Computed values

Calculations on tetragonal ordered HfGe0.5Si0.5O4 (I-4) with PBEsol yield an average electron effective mass of 1.21 m_e.
With HSE06, we obtain for tetragonal H5InNa2 (P4/mmm) an average electron effective mass of 0.38 m_e.
With r²SCAN, we obtain for tetragonal zinc molybdate (I4_1/a) an average electron effective mass of 1.05 m_e.
With SG4, we obtain for PbZnTe2 (R3m) (+2% biaxial strain in the (0001) plane) an average electron effective mass of 0.22 m_e.
With HSE06, we obtain for monoclinic BaLiS3Y (P2_1/m) an average electron effective mass of 0.46 m_e.
With r2SCAN+D3(BJ), we obtain for trigonal ordered Ga0.875Al0.125Se0.625S0.375 (P3m1) (shear strain of +4.5% between the [1-100] and [11-20] directions) an average electron effective mass of 0.52 m_e.
Calculations on trigonal Cl6CsHgIn (P312) with r²SCAN yield an average electron effective mass of 0.79 m_e.
Calculations on rhombohedral ordered CdHf0.5Ti0.5O3 (R3) (-1.5% [0001] uniaxial strain) with PBEsol yield an average electron effective mass of 0.78 m_e.
With HSE06, we obtain for anticotunnite lithium oxide an average electron effective mass of 0.77 m_e.
Calculations on tetragonal MoO6Sc2 (I-42m) with rMS-RPBEl yield an average electron effective mass of 2.64 m_e.
Calculations on monoclinic ordered Ga0.625Al0.375P0.75As0.25 (Cm) with PBEsol (remark: doubtful) yield an average electron effective mass of 0.39 m_e.
With r2SCAN+D3(BJ), we obtain for triclinic C4H4Cl2 (P-1) (P = 4.5 GPa) an average electron effective mass of 0.78 m_e.
With SCAN, we obtain for monoclinic zinc tungstate (at the lattice parameters of MnWO4) an average electron effective mass of 1.44 m_e.
Calculations on hexagonal ordered Ge0.75Si0.25C (P-6m2) (+2% [11-20] uniaxial strain) with rev-vdW-DF2 yield an average electron effective mass of 0.36 m_e.
With PBEsol, we obtain for tetragonal BaBrLaO2 (I4mm) an average electron effective mass of 0.48 m_e.
As measured, unstrained InGaZnO4 (R-3m) has an electron mass of 0.2 m_e (Seebeck coefficient against carrier density). With GAM, we obtain for rhombohedral IGZO (R3m) (biaxially strained by +1.5% in the (11-20) plane) an average electron effective mass of 0.18 m_e.